First-principles data

- Ti3Mo3Al2C4 (P3m1), Nb substituting for Mo (site 3 of 3), 1 in 12: PBE lattice parameter a 3.028 Å, cell length c 18.68 Å, doped-site bond distance d<sub>avg</sub>, averaged over the 3 nearest neighbours 2.156 Å, volumetric strain based on volume per atom 0.434 %
- monoclinic GeNi<sub>4</sub>PtSi<sub>2</sub>Ti<sub>4</sub> (Pm): PBEsol (remark: doubtful: it includes the strain energy of another functional's geometry) ΔH<sub>f</sub> -0.74 eV per atom
- monoclinic Hf<sub>2</sub>S<sub>3</sub>Se (Cm): HSE06@PBE computed VBM–CBM gap 1.50 eV
- tetragonal PbPd<sub>2</sub>Y<sub>2</sub>(100) (P4/mbm), 11.6 Å film: PBEsol work function Φ 3.13 eV
- ZrAs2 (Pnma), (001) surface, 18.2 Å film: PBE work function Φ 4.28 eV
- monoclinic Al<sub>12</sub>As<sub>2</sub>P<sub>9</sub>Sb (Cm): SevenNet-0 (machine-learned potential) aggregate compressional wave velocity V<sub>P</sub> 6.742 km s⁻¹, speed of sound (shear waves, polycrystal) 3.468 km s⁻¹, Debye temperature derived from elastic moduli 414.1 K
- trigonal AlGaNP(11-20) (P3m1), 6.9 Å film: PBEsol electron affinity χ 3.76 eV
- thortveitite-type magnesium pyroarsenate, neutral H interstitial defect, 33-atom cell: r2SCAN maximum host-atom displacement Δr<sub>max</sub> 0.343 Å
- M'-LuTaO4 (P2/c), (010) surface, 16.2 Å film: PBE computed VBM–CBM gap 4.13 eV
- orthorhombic AuMn<sub>3</sub>Pd<sub>2</sub>(010) (Cmmm), 12.0 Å film: PBEsol work function Φ 4.43 eV
- tetragonal Mo<sub>3</sub>Nb<sub>2</sub>(110) (I4/mmm), 9.0 Å film: PET-MAD-S 1.6 (machine-learned potential) γ<sub>surf</sub> 2.66 J m⁻²
- trigonal PtSSe<sub>5</sub>Sn<sub>2</sub> (P3m1), As atom occupying a S lattice site, 1 in 4: optB88-vdW substitutional energy 0.55 eV
- rhombohedral GaIn<sub>3</sub>O<sub>6</sub> (R3): PBE lattice parameter a 5.441 Å, cell length c 14.41 Å
- tetragonal CuNaSe (P4/nmm), neutral Xe interstitial defect, 24-atom cell: PBEsol computed HOMO-LUMO energy gap ΔE<sub>HL</sub> 0.000 eV
- monoclinic Bi<sub>2</sub>SSb<sub>2</sub>Se<sub>2</sub>Te<sub>3</sub> (Pm): PBE+D3 (remark: doubtful: it includes the strain energy of another functional's geometry) ΔH<sub>f</sub> -0.25 eV per atom
- trigonal Cr<sub>2</sub>K<sub>3</sub>NaO<sub>8</sub>, Br atom occupying an O lattice site (2-fold site), 4.17% Br: PBE computed largest energy gap near the Fermi level 2.631 eV, computed HOMO-LUMO energy gap ΔE<sub>HL</sub> 0.000 eV
- SnGeSSe (Pmc21), sheet, 2 layers: LDA (remark: doubtful) ionisation energy 5.11 eV
- PtPdSi2 (Pmc21), (010) surface, 18.2 Å film: SevenNet-0 (machine-learned potential) γ<sub>surf</sub> 1.28 J m⁻²
- HfNi2GaAs (I4mm): MACE-MPA-0 (machine-learned potential) G<sub>VRH</sub> 39.58 GPa, Young's modulus (Voigt–Reuss–Hill average) 109.2 GPa, elastic stiffness coefficient c<sub>11</sub> 173.3 GPa, elastic stiffness coefficient c<sub>12</sub> 134.5 GPa, elastic stiffness coefficient c<sub>13</sub> 135.5 GPa, elastic stiffness coefficient c<sub>33</sub> 214.8 GPa
- trigonal AlGa<sub>3</sub>In<sub>4</sub>N<sub>8</sub> (P3m1), neutral In vacancy (site 2 of 4), 48-atom cell: r2SCAN mean outward relaxation of the nearest neighbours around the defect 0.101 Å, maximum host-atom displacement Δr<sub>max</sub> 0.137 Å
- orthorhombic CoCu<sub>3</sub> (Cmcm): PBEsol lattice parameter a 7.202 Å, cell length b 7.031 Å, cell length c 3.515 Å, density 9.313 g/cm^3, mean nearest-neighbour (NN) spacing 2.436 Å, shortest interatomic contact 2.322 Å
- rhombohedral Al<sub>2</sub>AsP (R3m), neutral antisite Al on the As sublattice, under +1.2% of biaxial strain in the (0001) plane ({111} on the underlying cubic axes), 28-atom cell: r2SCAN+rVV10 total magnetization of the cell 2 μ_B, max. atomic spin moment m<sub>s</sub> 0.168 μ_B
- monoclinic PdSi<sub>2</sub>Ti(010) (P2<sub>1</sub>/m), 5.3 Å film: PBEsol D(E) averaged from about 0.2 eV below to about 0.2 eV above E<sub>F</sub> 0.638 states/eV per atom
- monoclinic AgF<sub>5</sub>Li<sub>4</sub> (C2/m), neutral Li vacancy (5-fold site), 30-atom cell, from the pure elements: PBE (remark: doubtful: it includes the strain energy of another functional's geometry) formation energy 4.73 eV
- orthorhombic GaInS<sub>2</sub>Te(010) (Imm2), 15.0 Å film: SevenNet-0 (machine-learned potential) γ<sub>surf</sub> 0.32 J m⁻²
- In4Ga2Se3S3 (Cm): PBE+D3(BJ) ΔH<sub>f</sub> -0.51 eV per atom
- hexagonal Pd<sub>3</sub>Zn(0001) (P6<sub>3</sub>/mmc), 4.5 Å film: PBEsol (remark: doubtful: it includes the strain energy of another functional's geometry) γ<sub>surf</sub> 1.54 J m⁻²
- monoclinic PtS<sub>2</sub>SeSnTe (Pm), sheet, 1 layer: SevenNet-l3i5+D3(BJ) (machine-learned potential) cleaving energy 0.43 J m⁻²
- monoclinic HfN<sub>2</sub>Ti (C2), neutral Ti vacancy (site 1 of 3), 36-atom cell, from the pure elements: PBEsol (remark: doubtful) formation energy 2.92 eV
- CaAl2Si2-type As<sub>2</sub>BaCd<sub>2</sub>(10-11), 3.5 Å film: PBE ionisation energy 3.91 eV
- cubic palladium diselenide(010) (Pa-3), 6.4 Å film: CHGNet 0.3.0 (machine-learned potential) γ<sub>surf</sub> 0.04 J m⁻²
- BiTeCl (P63mc), Se substituting for Cl, 1 in 8: PBE0 computed largest energy gap near the Fermi level 1.280 eV, computed HOMO-LUMO energy gap ΔE<sub>HL</sub> 0.738 eV, total magnetization of the cell 0.998 μ_B, max. atomic spin moment m<sub>s</sub> 0.240 μ_B [expt.: undoped BiTeCl (polar hexagonal layered, P63mc): band gap 0.7 eV (optical spectroscopy)]